α-Pt2Si, (100)-plane biaxial strain: +2.4%, cell clamped out of plane by BLYP -> softest optical mode frequency at q = 0 (negative if unstable) 89.66 cm-1
HfZrGe2O8 (I-4) by r2SCAN (remark: doubtful) -> hole effective mass (harmonic mean over directions) 1.468 m₀
ZrTe (P-6m2, #187), (10-10)-plane biaxial strain: +2.4%, cell clamped out of plane by PBEsol (remark: without LO-TO splitting) -> top zone-centre optical mode 192 cm-1
PbSnTl2Te3 (Cm, #8) by r2SCAN -> mean atomic volume 36.1 Å3/atom
Na2Se (P-3m1, #164) by r2SCAN (remark: without LO-TO splitting) -> top zone-centre optical mode 188 cm-1
Cu3YSi2 (Cmmm, #65) by PBEsol -> E_form -0.44 eV atom⁻¹
SnSi2Ge2 (Cm, #8), under 1.5 GPa pressure by AK13 -> calculated minimum direct energy gap 1.220 eV
HgCd2S2Te (Imm2, #44), under biaxial strain of -1.5% in the (010) plane by HSE06 (remark: without LO-TO splitting) -> top zone-centre optical mode 278 cm-1
SrLiP (P-6m2, #187), under biaxial strain of +2.4% in the (11-20) plane by AM05 -> E_strained − E_unstrained 7.930 meV per atom, mean in-plane stress (negative in compression) 2.222 GPa
BaPt (P63/mmc, #194) by r2SCAN -> mean atomic volume 30.4 Å3/atom [experiment: volume 30.01 Å³/atom (293 K, diffraction)]
VBrCl (P3m1) by r2SCAN+D3(BJ) (remark: not the ground state) -> magnetization M 1.00 Bohr magnetons per atom
ZrHfCN (P4/mmm, #123) by r2SCAN -> single-crystal elastic constant C13 110.6 GPa, single-crystal elastic constant C33 574.5 GPa, single-crystal elastic constant C44 183.9 GPa, isotropic Poisson ratio (VRH) 0.197, longitudinal acoustic velocity (polycrystalline average) 7.234 km/s, polycrystalline transverse sound velocity 4.444 km/s
InMg2SbN4 (Pmn21, #31) by DD-RSH-CAM -> calculated band gap 2.69 eV
Sn2Ta3SbO12 (P1) by vdW-DF-cx -> calculated band gap 1.75 eV
monoclinic InSe (C2/m, #12) by HSE06+D3(BJ) -> calculated band gap 1.37 eV [experiment: InSe (layered): band gap 1.29 eV (indirect)]
Rb2CuBr3Cl (Amm2) by PBEsol (remark: not the ground state) -> softest optical mode frequency at q = 0 (negative if unstable) 43.40 cm-1
In2Ni2Sr (I4/mmm, #139) by PBEsol (remark: without LO-TO splitting) -> top zone-centre optical mode 228 cm-1
Cu4AgTi (F-43m, #216) by vdW-DF -> E_form -0.02 eV atom⁻¹
InS (P-6m2, #187), using the InSe cell parameters by LDA -> calculated band gap 0.22 eV [experiment: unstrained InS (orthorhombic, Pnnm): band gap 2.07 eV (4.2 K)]
Ga2AlMo3Sb3 (Fmm2, #42), (100)-plane biaxial strain: -2.4%, cell clamped out of plane by r2SCAN+SOC -> calculated band gap 0.00 eV
Cs2GeCl5I (I4mm, #107), (110)-plane biaxial strain: +1.5%, cell clamped out of plane by BEEF-vdW -> E_strained − E_unstrained 0.664 meV per atom, mean in-plane stress (negative in compression) 0.292 GPa
InPtZr6 (Pm-3, #200) by PET-MAD-S 1.6 (machine-learned potential) -> softest optical mode frequency at q = 0 (negative if unstable) 74.00 cm-1
GaAuAg2F6 (C2/m, #12) by LDA -> mean atomic volume 12.8 Å3/atom
Tl6Si5 (R-3c, #167) by PET-MAD-S 1.6 (machine-learned potential) (remark: without LO-TO splitting) -> top zone-centre optical mode 413 cm-1
TlCr2 (I4/mmm, #139) by PBEsol -> mean atomic volume 14.6 Å3/atom
Al2InNP2 (Imm2, #44), (001)-plane biaxial strain: +3%, cell clamped out of plane by PBEsol -> E_strained − E_unstrained 20.69 meV per atom, mean in-plane stress (negative in compression) 5.832 GPa
ZnSrSeO5 (C2/c, #15) by HISS -> calculated band gap 3.99 eV
Ge3Sn3C2 (R3m) by HSE06 -> mean atomic volume 19.8 Å3/atom
PbTa3 (P4/mmm, #123) by HSE06 -> calculated band gap 0.00 eV [experiment: PbTa3 (Pm-3n): band gap 0 eV (a metal, no gap)]
GaPdY2 (P4/mmm, #123) by MS2 -> mean atomic volume 21.9 Å3/atom
Y4N2S2Se (C2/m, #12) by HSE06 -> unit cell dimension a 12.97 Å, b 3.843 Å, length of lattice vector c 10.01 Å, crystal density 4.470 g/cm³, avg. NN distance r_NN 2.367 Å, conventional unit cell angle β 128.3 °
TaMo5 (Cmmm) by PET-OMat-S (machine-learned potential) -> mean atomic volume 16.1 Å3/atom